## SrLaAuIn (space group F-43m, No. 216), neutral In vacancy, simulation box of 32 atoms
HISS results
near-Fermi-level density of states (DOS, window half-width ≈ 0.4 eV): 0.474 states/eV per atom

## Y3PtGa3 (space group P-1), neutral Ga vacancy (next to 1 Ga and 1 Pt), 28-atom cell
r²SCAN results
average outward displacement of the defect's nearest neighbors: 0.007 Å
max. displacement of host atoms: 0.129 Å

## NbW3S3Se5 (space group Cm, No. 8), neutral W vacancy (site 2 of 3), simulation box of 24 atoms
rMS-RPBEl results
remark: doubtful: the cell, or its vacuum, may be too small for this result
near-Fermi-level density of states (DOS, window half-width ≈ 0.4 eV): 0.150 states/eV per atom

## YSc4In3N8 (space group P2/m)
HSE results
calculated largest gap near EF: 2.141 eV
calculated HOMO-LUMO energy gap ΔEHL: 2.141 eV

## Rb2NaRhF6 (space group Fm-3m, No. 225)
r²SCAN+D3(BJ) results
average volume per atom: 15 Å^3/atom
expt.: volume 15.31 Å³/atom (diffraction)

## Co2NiAl5 (space group R-3m, No. 166)
GGA-PBEsol results
near-Fermi-level density of states (DOS, window half-width ≈ 0.4 eV): 0.823 states/eV per atom
spin polarization near the Fermi level: -45.49 %
highest spin magnetic moment among all atomic sites: 1.247 Bohr magnetons

## CoFe (space group P-6m2, No. 187), Al-on-Fe substitution, substitution level 1/18
GGA-PBEsol results
remark: doubtful: it relaxed to a cell whose proportions differ from the given one's by over 8%
near-Fermi-level density of states (DOS, window half-width ≈ 0.4 eV): 1.478 states/eV per atom
spin polarization near the Fermi level: 17.07 %
total magnetic moment per cell: 21.75 Bohr magnetons
highest spin magnetic moment among all atomic sites: 1.833 Bohr magnetons

## Al3NP2 (space group P3m1, No. 156), neutral P vacancy (site 1 of 4), supercell size: 48 atoms, reference: pure elements
PET-OMat-S (machine-learned potential) results
formation energy E_f: 2.4 eV

## lithium oxide (Li2O) (space group Fm-3m, No. 225), (311) facet, t_film = 13.8 Å
DFT-LDA results
calculated VBM–CBM gap: 2.8 eV
expt.: bulk Li2O (Fm-3m): band gap 8.0 eV

## CdZnSiGeAs4 (space group I-4, No. 82)
DFT-LDA results
electron effective mass: 0.03 m₀

## MgRuGa2 (space group P2_1/c, No. 14), (010) facet, t_film = 11.1 Å
GGA-PBEsol results
work function Φ: 4.5 eV

## Sr3AgIn (space group Cmcm, No. 63)
PET-MAD-S 1.6 (machine-learned potential) results
average volume per atom: 37 Å^3/atom